Simulation summary

We ran HSE06 hybrid DFT on monoclinic Ba₂AgAuSb₂ (Pc, monoclinic) (+0.5% uniaxial strain parallel to [100]) and found that its computed minimum direct band gap is 0.476 eV.
We ran DFT (PBEsol) on trigonal Nb₃VZn₂C₂ (P3m1, trigonal) and found that its density of states N(E) averaged over approximately EF ± 0.2 eV is 0.457 states/eV per atom, its isotropic shear modulus μ (Hill approximation) is 98.62 GPa, its Hill-averaged Young's modulus is 248.3 GPa, its C11 is 313.7 GPa, its C12 is 108.1 GPa and its C13 is 115.8 GPa.
When trigonal As₃AlN₃P (P3m1, trigonal) is calculated with HISS+SOC, the atomic volume is 18.1 Å³ per atom.
When unstrained ZnS (10-layer polytype, P63mc) is measured, the volume is 19.76 Å³/atom (diffraction). We ran Stillinger-Weber (force field) on 10H-ZnS (biaxial ε∥ = -2.4%, (0001) plane) and found that its atomic volume is 19.4 Å³ per atom.
When Mg6AgGa (I4/mmm) is calculated with DFT (PBEsol), the atomic volume is 20.4 Å³ per atom.
When trigonal Y₂O₂S is calculated with MACE-MPA-0 (machine-learned potential), the atomic volume is 16.7 Å³ per atom.
When trigonal Li₃YSc₂S₃Te₃ (P31m, trigonal) is calculated with DFT (PBEsol), the polycrystalline P-wave velocity is 4.014 km s⁻¹, the shear sound speed (polycrystalline) is 1.918 km s⁻¹ and the elastic-constant Debye temperature TD is 222.5 K.
We ran DFT (PBEsol) on Cd2Zn2SSe3 (P3m1) and found that its bulk modulus B0 is 60 GPa.
We ran r2SCAN meta-GGA on tetragonal MgZn₄SSe₄ (I-4m2, tetragonal) (-2% uniaxial strain parallel to [001]) and found that its ΔE vs. the undeformed cell is 1.341 meV/atom and its σ_uniaxial (tensile > 0) is -0.919 GPa.
We ran r2SCAN meta-GGA on hexagonal ZnCd₃S₄ (P6₃mc, hexagonal) and found that its atomic volume is 23.8 Å³ per atom.
We ran r2SCAN meta-GGA on orthorhombic Zr₂TaRu₆In₃ (Cmmm, orthorhombic) and found that its atomic volume is 16.6 Å³ per atom.
We ran DFT (PBEsol) on In4Al3Sb6As (R3m) (remark: without LO-TO splitting) and found that its ω_max(Γ) is 315 cm-1.